Calculated properties

Task: estimate the GLLB-SC result for GeSiN₂O [Cc] (+1% strain applied along the [010] axis).
Answer: conduction-band effective mass 0.44 m_e

Task: estimate the GGA-PBEsol result for 1T-PdTe₂ (-2% (0001) biaxial strain).
Answer: cell volume per atom 23.5 Å³/atom
When unstrained PdTe2 (P-3m1) is measured, the volume is 23.90 Å³/atom (113 K, diffraction).

Q: What does PET-OMat-S (machine-learned potential) give for Ta₃Ti₅Si₈ [Pmm2] (remark: without LO-TO splitting)?
A: The highest-frequency Γ mode without LO–TO splitting is 404 cm⁻¹.

Q: What does GGA-PBEsol give for Te2TiO6 [P21/c]?
A: The cell volume per atom is 16.1 Å³/atom.

Q: What does PET-OMat-S (machine-learned potential) give for Sr₂CoAg [P4/mmm]?
A: The VRH shear modulus G is 14.74 GPa, the Hill Young's modulus E_H is 37.34 GPa, the elastic stiffness coefficient c11 is 47.02 GPa, the elastic stiffness coefficient c12 is 12.89 GPa, the elastic stiffness coefficient c13 is 18.65 GPa and the elastic stiffness coefficient c33 is 45.92 GPa.

Q: What does GGA-PBEsol give for ordered Ge₀.₃₇₅Si₀.₆₂₅ [Amm2] (+4.5% (001) biaxial strain)?
A: The calculated band gap is 0.00 eV.

Task: estimate the GGA-PBEsol result for YAg₃B [Pm3̄m] (lattice fixed to that of YRh₃B).
Answer: calculated band gap 0.00 eV

Q: What does GGA-PBEsol give for ordered CdS₀.₅Se₀.₅ [P3m1] (+1.5% (0001) biaxial strain)?
A: The total energy per atom referenced to zero strain is 3.072 meV per atom.

Q: What does PET-OMAD-S (machine-learned potential) give for SnHfSiO6 [P2] (+3% uniaxial strain along [010])?
A: The cell volume per atom is 20.0 Å³/atom.

Task: estimate the GGA-PBE result for Ta₃WVC₅ [Imm2].
Answer: density of states within about 0.2 eV of the Fermi energy 0.447 states/eV per atom

Task: estimate the GGA-PBEsol result for a sheet of WReO₆ (remark: doubtful).
Answer: density of states within about 0.2 eV of the Fermi energy 0.273 states/eV per atom

Task: estimate the GGA-PBE result for BaCo₂SbAsO₈ [R3].
Answer: cell volume per atom 14.5 Å³/atom

Q: What does r²SCAN give for Sc6GaN7 [R-3m]?
A: The calculated min. direct gap is 1.512 eV.

Task: estimate the PET-MAD-S 1.6 (machine-learned potential) result for ZnO [Fm-3m] (on the lattice of NiO).
Answer: VRH shear modulus G 110.1 GPa, Hill Young's modulus E_H 294.7 GPa, elastic stiffness coefficient c11 467.7 GPa, elastic stiffness coefficient c12 221.3 GPa, elastic stiffness coefficient c44 102.2 GPa and VRH Poisson's ratio 0.338
Measurements on unstrained ZnO (P63mc) find a shear modulus of 45.6 GPa (ceramic, pore-free) and a Young's modulus of 122 GPa (single crystal). Measurements on unstrained ZnO (wurtzite, P63mc) find a Poisson's ratio of 0.353 (single crystal, 298 K, Hill average from single-crystal constants, ultrasonic pulse).

Q: What does GGA-PBEsol give for perovskite RbCoF₃?
A: The bulk modulus K is 83 GPa.
Measurements on it find a bulk modulus of 80 GPa (from the measured elastic constants of Rousseau et al. 1974).

Q: What does PBE+SOC give for NbTi₃Si₈ [Pmm2]?
A: The density of states within about 0.4 eV of the Fermi energy is 0.330 states/eV per atom.